First-principles data

We ran PBEsol on Na$_{2}$ZnHfO$_{4}$ in C2/m (shear strain of +1.2% between the [010] and [100] directions) and found that its mean distance to the nearest neighbour is 2.170 Å, its shortest distance from Zn to its first shell of neighbours is 2.113 Å and its longest distance from Zn to its first shell of neighbours is 2.275 Å. When tetragonal lead(II) titanate in P4mm (+0.8% biaxial strain parallel to (001)) is calculated with MACE-MPA-0+D3(BJ) (machine-learned potential), the volume is 12.9 Å³/atom. Experimentally, unstrained PbTiO3 (P4mm) has a volume of 12.66 Å³/atom (90 K, diffraction). We ran PBE0 on NiAs-type manganese monoselenide (-1% biaxial strain parallel to (0001)) and found that its net magnetic moment is 0.00 μB/atom. When Bi1 Fe2 O6 Ti1 in R3 is calculated with PBE, the lattice constant a is 5.333 Å, the lattice constant c is 14.36 Å, the density is 6.542 g/cm³ and the mean distance to the nearest neighbour is 1.996 Å. When Fe4Pd2AlBi in R3m is calculated with revPBE, the density of states within about 0.2 eV of the Fermi level is 0.537 states/eV per atom, the spin polarisation near the Fermi level is -30.19 % and the largest spin moment on one atom is 3.053 μB. When monoclinic indium(II) selenide in C2/m is calculated with PBE+D3 (remark: doubtful: it relaxed to a cell whose proportions differ from the given one's by over 8%), the bulk modulus is 29 GPa. Experiment gives InSe (C2/m) a bulk modulus of 44 GPa (equation-of-state fit). We ran PBE on gaspéite (nickelous carbonate) (spin polarisation off) and found that its volume is 9.1 Å³/atom. In experiments on NiCO3 (R-3c), the volume is 8.98 Å³/atom (diffraction). When Mn2Sb in P4/nmm (spins alternating (100) planes) is calculated with PBEsol, the net magnetic moment is 0.00 μB/atom. In experiments on Mn2Sb (P4/nmm), the saturation moment per atom is 0.633 μB.